First-principles data

Formula & Space group & System & Method & Remark & Result & measured \\
\hline
K$_4$HgP$_2$ & R-3m & - & DFT-LDA & - & calculated minimum vertical band gap 1.135 eV & - \\
hexagonal ZnS & - & - & Stillinger-Weber (force field) & - & volume 20 Å3/atom & volume = 19.81 Å³/atom (diffraction) \\
KLuS$_2$ & R-3m & - & PET-OMAD-S (machine-learned potential) & without LO-TO splitting & top zone-centre optical mode 245 1/cm & highest zone-centre phonon = 287 cm⁻¹ (single crystal, 300 K, Raman) \\
rorisite (CaFCl) & P4/nmm & - & GGA-PBEsol & - & volume 17 Å3/atom & volume = 17.23 Å³/atom (diffraction) \\
AuAg$_2$In & P-3m1 & - & GGA-PBEsol & - & elastic modulus C$_{44}$ 28.94 GPa; VRH Poisson's ratio 0.396; v$_L$ (polycrystal) 3.336 km/s; aggregate shear-wave velocity V$_S$ 1.385 km/s; θ$_D$^el 177.4 K & - \\
hcp Mg & - & - & LAK & - & density of states within about 0.4 eV of the Fermi energy 0.331 states/eV per atom & - \\
CaAlSiH & P3m1 & (0001) plane strained biaxially by -3%, remaining dimensions unchanged & GGA-PBEsol & - & E$_{strain}$ 21.14 meV per atom; direction-averaged in-plane stress σ$_{ip}$ (positive for tension) -7.182 GPa & - \\
Ti2MoRu & P4/mmm & - & DFT-LDA & - & enthalpy of formation -0.4 eV atom⁻¹ & - \\
rock-salt TiN & Fm-3m & - & DFT-LDA & - & volume 9 Å3/atom & volume = 9.51 Å³/atom (diffraction) \\
HfZrCAs & P4/mmm & - & r²SCAN & - & density of states within about 0.2 eV of the Fermi energy 0.304 states/eV per atom; mean Fermi speed 7.767 10⁵ m/s; G$_{VRH}$ 109.6 GPa; Hill-averaged Young's modulus 269.6 GPa; elastic modulus C$_{11}$ 309.3 GPa; elastic modulus C$_{12}$ 132.1 GPa & - \\
HfTi3C4 & P4/mmm & - & BLYP & - & density of states within about 0.2 eV of the Fermi energy 0.155 states/eV per atom & - \\
MgZnO2 & P4/mmm & +1.2% biaxial strain in the (001) plane & PW91 & - & volume 10 Å3/atom & - \\